Calculated properties

With PBEsol, we obtain for tetragonal Pb$_2$HfSnO$_6$ (P4mm) ((001) plane strained biaxially by +0.5%) a calculated smallest valence-to-conduction band gap at the same k-point of 2.546 eV.
Calculations on Lu4O3Te3 (Cm) with PBE yield a calculated smallest valence-to-conduction band gap at the same k-point of 0.974 eV.
With HSE06@PBE, we obtain for InGa3O6 (Cm) (-1% uniaxial strain along [100]) a calculated smallest valence-to-conduction band gap at the same k-point of 3.346 eV. Experimentally, In0.5Ga1.5O3 (alloy, monoclinic beta-Ga2O3 type (dominant), C2/m) has a band gap of 4.55 eV (film).
Calculations on monoclinic ordered Zr$_{0.25}$Ti$_{0.75}$O$_2$ (C2/m) (at 6 GPa) with r2SCANh yield a calculated smallest valence-to-conduction band gap at the same k-point of 3.327 eV.
With RPBE+D3, we obtain for MgZnSn2O6 (R3) a calculated smallest valence-to-conduction band gap at the same k-point of 2.234 eV.
With B3LYP, we obtain for InAlS3 (Cm) (-3% uniaxial strain along [010]) a calculated smallest valence-to-conduction band gap at the same k-point of 3.034 eV.
Calculations on CaHfTa2O8 (P2) (-2.4% uniaxial strain along [001]) with HSE06@PBE yield a calculated smallest valence-to-conduction band gap at the same k-point of 5.988 eV.
Calculations on Ga3P2As (I-4m2) with PBEsol yield a calculated smallest valence-to-conduction band gap at the same k-point of 1.274 eV.
Calculations on a sheet of Sn3GeSSe7 (+2% biaxial strain in its plane) with SCAN yield a calculated smallest valence-to-conduction band gap at the same k-point of 0.855 eV.
Calculations on monoclinic LuScTa$_2$Se$_8$ (Cm) with PBE yield a calculated smallest valence-to-conduction band gap at the same k-point of 0.737 eV.
Calculations on a two-dimensional structure of ZrS$_2$ (biaxial in-plane strain ε = +0.75%) with GFN1-xTB (tight binding) yield a calculated smallest valence-to-conduction band gap at the same k-point of 1.132 eV.
With LDA (VWN), we obtain for tetragonal Pb$_3$STe$_2$ (I4/mmm) (under uniaxial strain of +2.4% in the [001] direction) (remark: doubtful: the gap is so narrow that the bands may be crossed or inverted) a calculated smallest valence-to-conduction band gap at the same k-point of 0.121 eV.
Calculations on orthorhombic SnSi$_2$O$_6$ (C222) (at the lattice parameters of GeSi$_2$O$_6$) with HSEsol yield a calculated smallest valence-to-conduction band gap at the same k-point of 5.222 eV.
With PBEsol, we obtain for monoclinic ordered CdSe$_{0.75}$Te$_{0.25}$ (Cm) (sheared by +2.25% between the [010] and [100] axes) a calculated smallest valence-to-conduction band gap at the same k-point of 0.254 eV.
With LDA, we obtain for monoclinic HfSnTi$_2$O$_8$ (P2) a calculated smallest valence-to-conduction band gap at the same k-point of 2.971 eV.
Calculations on LiAgTaNbO6 (R3) with HSE06@PBE yield a calculated smallest valence-to-conduction band gap at the same k-point of 4.094 eV.
Calculations on ZrSe2 (P21/c) with LDA yield a calculated smallest valence-to-conduction band gap at the same k-point of 0.640 eV. Experimentally, ZrSe2 (P-3m1) has a smallest direct gap of 1.61 eV.
With PBEsol, we obtain for rhombohedral Li$_2$NbBiO$_6$ (R$\bar{3}$) a calculated smallest valence-to-conduction band gap at the same k-point of 1.516 eV.
Calculations on tetragonal ordered Sn$_{0.25}$Si$_{0.75}$ (P$\bar{4}$m2) with GW (G₀W₀@LDA) yield a calculated smallest valence-to-conduction band gap at the same k-point of 0.818 eV.
Calculations on the indium gallium aluminum antimonide InGaAl₂Sb₄ (Cm, no. 8) (+0.5% uniaxial strain along [001]) with HSE06@PBE yield a calculated smallest valence-to-conduction band gap at the same k-point of 1.067 eV.
With LAK, we obtain for Hf4SSe7 (Cm) (+2.4% biaxial strain in the (100) plane, other dimensions held) a calculated smallest valence-to-conduction band gap at the same k-point of 1.036 eV.
With HSE06@PBE, we obtain for cubic Ba$_2$BiTaO$_6$ (under uniaxial strain of +3% in the [111] direction) a calculated smallest valence-to-conduction band gap at the same k-point of 3.655 eV. In experiments on Ba2BiTaO6 (R-3), the band gap is 3.2 eV (film, 40 nm, optical absorption).
With HSE06@PBE, we obtain for triclinic Zr$_3$Se$_2$S$_4$ (P$\bar{1}$) a calculated smallest valence-to-conduction band gap at the same k-point of 2.146 eV.
Calculations on β-InSe with r2SCAN+D3(BJ) yield a calculated smallest valence-to-conduction band gap at the same k-point of 0.867 eV. In experiments on it, the band gap is 1.34 eV (as the energy of the lowest free exciton, at 17 K, by optical absorption, on a single crystal).